Calculated properties

monoclinic NiPdTi2Si4 (Pm, monoclinic) by DFT (LDA) (remark: doubtful: it includes the strain energy of another functional's geometry) => formation energy -0.52 eV atom⁻¹
LiIr2NaO6 (R3) by MACE-MPA-0 (machine-learned potential) => elastic stiffness c44 81.92 GPa, VRH Poisson's ratio 0.334, longitudinal sound speed in the polycrystalline material 5.409 km/s, aggregate shear-wave velocity VS 2.703 km/s, elastic-constant Debye temperature TD 410.2 K
Hf2Mn3Ir (R-3m), spins 120° order by AM05 (remark: doubtful: it includes the strain energy of another functional's geometry) => energy difference ΔE with respect to the FM-initialised solution -15.43 meV per Mn atom
cubic Sn4Ag3Ni5Zr4 (P-43m, cubic) by r2SCAN+rVV10 => volume per atom 16.7 Å³/atom
cubic Rh3Cr (Pm-3m, cubic), (001) in-plane biaxial strain of -1% by DFT-PBEsol => theoretical density 11.60 g/cc, ⟨dNN⟩ 2.617 Å, shortest Rh–X distance (X in the first shell) 2.617 Å, distance from rhodium to the furthest atom in its first coordination sphere 2.642 Å, out-of-plane strain ε⊥ for the (001) orientation 0.852 %
tetragonal Al3PtRu2 (P4/mmm, tetragonal) by DFT-PBEsol => volume per atom 13.5 Å³/atom
tetragonal Pd3PtZr2Si4 (P-4m2, tetragonal) by DFT (r2SCAN) => elastic stiffness c33 237.4 GPa, elastic stiffness c44 51.28 GPa, VRH Poisson's ratio 0.359, longitudinal sound speed in the polycrystalline material 5.349 km/s, aggregate shear-wave velocity VS 2.509 km/s, elastic-constant Debye temperature TD 333.6 K
cubic Ag7Co (Fm-3m, cubic) by DFT (r2SCAN) (remark: not the ground state) => DOS within ~0.2 eV of EF 0.289 states/eV per atom, spin polarization P close to the Fermi level -6.98 %, highest spin moment of any atom 1.949 μB
Zn3S2Te (P63mc) by GAM => calculated lowest direct bandgap 0.632 eV
tetragonal Cu2RhIrMo4 (P4/mmm, tetragonal) by hybrid DFT (HSE06) => DOS within ~0.2 eV of EF 0.751 states/eV per atom
moganite (SiO2) (C2/c), -1.6% biaxial strain in the (010) plane by DFT (r2SCAN) => ΔE vs. the undeformed cell 2.524 meV per atom, mean in-plane stress (negative in compression) -1.583 GPa
rhombohedral CrV4 (R-3m, rhombohedral), uniaxial [0001] strain of -2% by DFT-PBEsol => DOS within ~0.2 eV of EF 1.445 states/eV per atom, ΔE vs. the undeformed cell 2.111 meV per atom, uniaxial stress (tension positive) -2.215 GPa
ilmenite-type MgGeO3 (R-3), -1% uniaxial strain along [0001] by DFT-PBEsol => average electron effective mass 0.33 mₑ
tetragonal Ca3BaS4 (P4/mmm, tetragonal) by SevenNet-l3i5 (machine-learned potential) => formation energy -2.06 eV atom⁻¹
rhombohedral CrF6 (R-3, rhombohedral) by hybrid DFT (HSE06) => calculated lowest direct bandgap 3.288 eV
C22H14N2O2S (C2/c), -0.8% biaxial strain in the (100) plane by rVV10 (remark: doubtful) => harmonic mean of the directional hole effective masses 6.720 mₑ
cubic NiCr3 (Pm-3n, cubic), under biaxial strain of +1% in the (001) plane, other dimensions fixed by DFT-PBEsol => spectral reflectance at 589 nm 71.06 %, real refractive index (589 nm) 3.317, imaginary part of the refractive index at 589 nm 5.216, real refractive index (193 nm) 1.008, imaginary part of the refractive index at 193 nm 2.221
PuGe2 (P6/mmm) by DFT (LDA) (remark: not the ground state) => formation energy -0.39 eV atom⁻¹
InGaP2 (P3m1), +0.75% biaxial strain in the (0001) plane by DFT-PBEsol => average electron effective mass 0.09 mₑ; vs experiment: InGaP2 (alloy, F-43m): electron mass 0.092 m_e (film, optically detected cyclotron resonance)
monoclinic Ni2PdHfSi4 (Pm, monoclinic), uniaxial [001] strain of +1.2% by DFT-PBEsol => distance from palladium to the furthest atom in its first coordination sphere 3.089 Å, average strain perpendicular to the loading direction -0.478 %
cubic LiCs2NF6 (Fm-3m, cubic), under an applied pressure of 3 GPa by DFT (r2SCAN) (remark: without LO-TO splitting) => highest optical phonon frequency at Γ 459 cm^-1
tetragonal PtCo3 (I4/mmm, tetragonal), uniaxial [001] strain of -4.5% by AM05 => DOS within ~0.2 eV of EF 1.062 states/eV per atom, spin polarization P close to the Fermi level -71.03 %, highest spin moment of any atom 1.835 μB
rhombohedral C5N4 (R3c, rhombohedral), under +6.75% shear between [1-100] and [11-20] by SCAN+rVV10 (remark: doubtful) => harmonic mean of the directional hole effective masses 3.156 mₑ
RbTaBr6 (R-3m) by hybrid DFT (HSE06) (remark: doubtful: two programs disagree under PBEsol) => average electron effective mass 1.92 mₑ